First-principles data

* gold (Au): DFT (r2SCAN) atomic volume 17.6 Å^3/atom [measured: volume = 16.88 Å³/atom (293 K, diffraction)]
* Hf5N6Nb in No. 12: DFT-PBEsol atomic volume 11.2 Å^3/atom
* TaW2MoP4 in Pmm2: DFT-PBE atomic volume 14.9 Å^3/atom
* B1-MoN in Fm-3m: PBE+SOC atomic volume 10.2 Å^3/atom [measured: MoN (P63mc): volume = 10.01 Å³/atom (diffraction)]